Calculated properties

1. orthorhombic Zr3CoNiSi3 (space group No. 38), substitutional iron impurity at the nickel site (Fe_Ni), 1/6 substitution: GGA-PBEsol electronic density of states near the Fermi level (within about 0.4 eV) 0.733 states/eV per atom
2. trigonal ordered Sn0.5Si1.5GeC (space group No. 156): GGA-PBEsol electronic density of states near the Fermi level (within about 0.4 eV) 0.129 states/eV per atom
3. tetragonal Cu2SiTe4 (space group No. 111), substitutional aluminum impurity at the copper site (Al_Cu), 1/8 substitution: BEEF-vdW electronic density of states near the Fermi level (within about 0.4 eV) 0.598 states/eV per atom
4. hexagonal V4ZnC2S (space group No. 187): HSE electronic density of states near the Fermi level (within about 0.4 eV) 0.460 states/eV per atom
5. L21 NbCo2Al: r2SCAN+rVV10 electronic density of states near the Fermi level (within about 0.4 eV) 0.244 states/eV per atom, near-E_F spin polarization 91.24 %, maximum local spin moment 1.180 μ_B; vs measured: ordered moment 0.67 μB (for Co)
6. monoclinic InAl2N2As (space group No. 8), neutral nitrogen-on-arsenic antisite defect (N_As) (next to 3 Al and 1 In), 36-site supercell: HSE electronic density of states near the Fermi level (within about 0.4 eV) 0.038 states/eV per atom
7. tetragonal Ca3Cu2O4Br2 (space group No. 139): HISS electronic density of states near the Fermi level (within about 0.4 eV) 0.109 states/eV per atom
8. orthorhombic Hf3Pd4Si4 (space group No. 71): r²SCAN electronic density of states near the Fermi level (within about 0.4 eV) 0.301 states/eV per atom
9. cubic Zr6AuGa (space group No. 200), neutral vacant gallium site (Va_Ga), 32-site supercell: HISS electronic density of states near the Fermi level (within about 0.4 eV) 0.694 states/eV per atom
10. TaGe2 (space group P3212), Bi substituting for Ge, 1 in 18: r²SCAN electronic density of states near the Fermi level (within about 0.4 eV) 0.303 states/eV per atom
11. 4Hb-TaS2, substitutional rhodium impurity at the tantalum site (Rh_Ta) (site 1 of 2), 1/12 substitution: rVV10 electronic density of states near the Fermi level (within about 0.4 eV) 0.513 states/eV per atom
12. monoclinic Sn2Ge3C (space group No. 8), substitutional aluminum impurity at the germanium site (Al_Ge) (next to 1 Ge and 3 Sn), 1/18 substitution: GGA-PBEsol electronic density of states near the Fermi level (within about 0.4 eV) 0.109 states/eV per atom